With rSCAN, we obtain for Ni3Sn (space group #59) a calculated energy gap of 0.00 eV. As measured, Ni3Sn (P63/mmc) has a band gap of 0 eV (metallic, no gap).
With HSE06@PBE, we obtain for Zn3S2Se (space group P3m1) a calculated energy gap of 2.67 eV.